DFT-r2SCAN run on Ni3P in I-4, +2.4% uniaxial strain along [001], other dimensions held finished: average nearest-neighbor distance = 2.225 Å, smallest first-neighbour distance of nickel = 2.199 Å, maximum first-shell bond length around nickel = 3.009 Å
DFT-HSE06 run on MgSbTe2I in C2/m, #12 finished: theoretical density = 5.259 g/cm3, average nearest-neighbor distance = 2.857 Å, unit-cell edge length a = 14.31 Å, lattice parameter b = 4.233 Å, unit cell dimension c = 11.01 Å, lattice angle β of the conventional cell = 90.22 degrees
revPBE0 run on ST12 germanium finished: absorption edge at α = 10 μm⁻¹ = 2.064 eV, optical reflectance for 589 nm light = 49.56 %, n at 589 nm = 5.707, absorption index k at 589 nm = 0.522, n at 193 nm = 1.081, absorption index k at 193 nm = 3.042; vs experimental value: Ge (Fd-3m): refractive index = 4.0032 (at 10000 nm, low resistivity n-type)
DFT-r2SCAN run on In2GaSbAs4 in I-42m, on the lattice of In2GaAlAs4 finished: average nearest-neighbor distance = 2.461 Å, ⟨d⟩ from the Sb site to its 4 NNs = 2.714 Å
r2SCAN+D3(BJ) run on C4H6Cl10Si4 in P-1, #2 finished: me* = 0.86 m_e
MACE-MPA-0 (machine-learned potential) run on ordered CdAuAs0.5Sb0.5 in P3m1, #156 (remark: without LO-TO splitting) finished: highest optical phonon frequency at Γ = 106 1/cm
DFT-r2SCAN run on Al5NiMn4 in P4/mmm, #123, (100) biaxial strain, ε = +2% finished: total magnetic moment per atom = 1.1 μ_B/atom; vs experimental value: unstrained Ni0.2Mn0.8Al (alloy, Pm-3m): saturation moment per atom = 0.62 μB (4 K, vibrating sample magnetometry)
DFT-HSE06 run on VPb2O4 in I4/mmm, #139 finished: largest on-site spin moment = 1.114 μB
PET-MAD-S 1.6 (machine-learned potential) run on Pd7Mo in I4/mmm, #139 finished: ΔHf = -0.1 eV atom⁻¹
SG4 run on BaSrRhGe in R3m finished: mean density of states in a window of roughly ±0.2 eV centred on EF = 1.069 states/eV per atom
MS2 run on α-cristobalite germanium oxide in P4_12_12, #92 finished: me* = 0.44 m_e
DFT-PBEsol run on Sn2ZrPbO6 in P4mm, at 2.5 GPa (remark: doubtful) finished: hole effective mass mh* harmonically averaged over directions = 0.706 m_e
RS-DDH run on BiLi3O4 in P2/c, #13 finished: theoretical band-gap energy = 3.8 eV
r2SCAN+D4 run on C5H5ClIN in P2_1/m, #11, under uniaxial strain of -0.75% in the [001] direction finished: volume = 14 Å³/atom; vs experimental value: unstrained C5H5ClIN (P21/m): volume = 14.63 Å³/atom (295 K, diffraction)
MACE-MPA-0 (machine-learned potential) run on Al2Ga4InAs7 in R3m, #160 finished: G_VRH = 29.51 GPa, VRH-averaged elastic modulus E = 76.90 GPa, elastic modulus C11 = 114.0 GPa, elastic modulus C12 = 45.09 GPa, elastic modulus C13 = 36.10 GPa, elastic modulus C33 = 123.5 GPa
DFT-HSE06 run on BiBa2H in P4/nmm, #129 finished: volume = 33 Å³/atom